Formula	Space group	Case	Functional	Remark	Result	observed
InGa3PSb3	Amm2	under biaxial strain of +3% in the (100) plane, other dimensions fixed	DFT (r2SCAN)	doubtful	extinction coefficient at 589 nm 1.422	-
HfNb2Si2C5	R3m	-	OFR2	-	electronic DOS in a window of about ±0.2 eV centered on the Fermi energy 0.365 states/eV per atom	-
Zr-Cu-Ni compound Zr4CuNi	I422	-	PET-OMat-S (machine-learned potential)	-	elastic tensor component C44 32.18 GPa; polycrystalline Poisson's ratio ν (Hill average) 0.431; longitudinal sound velocity vl (polycrystalline) 4.346 km/s; vt (polycrystal) 1.517 km/s; θD^el 193.4 K	-
Cr-Pt-Al compound Cr3Pt12Al	P4/mmm	-	DFT-PBEsol	-	net magnetic moment μ 0.5 Bohr magnetons per atom	-
CH7N7O4	Pc	under 1 GPa	r2SCAN+D3(BJ)	-	atomic volume 9 Å3/atom	CH7N7O4 (Pc) at ambient pressure: volume 9.59 Å³/atom (293 K, diffraction)
PbMg2Se2Te	P3m1	-	rMS-RPBEl	-	atomic volume 26 Å3/atom	-
strontium palladium iron phosphide SrPdFeP2	F222	-	PET-OMat-S (machine-learned potential)	-	atomic volume 18 Å3/atom	-
strontium magnesium lithium arsenide Sr3Mg2Li2As4	P-3m1	-	DFT-PBEsol	-	hole conductivity effective mass (directional harmonic mean) 0.289 m_e	-